Computed values

Formula, Space group, Theory, Result, expt.
CoYbSi₃, I4mm, r2SCAN meta-GGA, formation energy from the elements -0.6 eV atom⁻¹, -
Cr₂Tl₃RbO₈, P2₁/m, HSE06 hybrid DFT, calculated minimum direct energy gap 3.45 eV, -
Mo₂ScCsO₈, P3̄m1, r2SCAN meta-GGA, average volume per atom 20 A^3/atom, -
RuMgGe, P4/nmm, r2SCAN meta-GGA, "hyperbolic bandwidth 0.15 eV; C* 10; CIE 1976 lightness (L*) 77; a* (redness/greenness) 1; b* color value (+ yellow, − blue) 10; minimum plasma energy over polarizations 1.21 eV", -
Bi₄O₇, P2₁, r2SCAN+rVV10, static relative permittivity 42, -
Ta₂AlScO₈, Cm, r2SCAN meta-GGA, calculated minimum direct energy gap 4.66 eV, -
Rb2PdC2, P-3m1, r2SCAN meta-GGA, maximum zone-center phonon frequency without the nonanalytic correction 1862 cm^-1; IR intensity ratio I_max/ΣI 39 %; integrated intensity of the strongest infrared band 137 km/mol per formula unit; ΣI_IR/V (all modes) 2.63 km/mol per Å³, "highest zone-centre phonon = 1842 cm⁻¹ (powder, Raman)"
Sn₄CaLi, P4/mmm, "r2SCAN, for the best-conducting or the mean polarisation", energy ħω_pl of the lowest plasma resonance (highest-conductivity or mean polarisation) 13.85 eV, -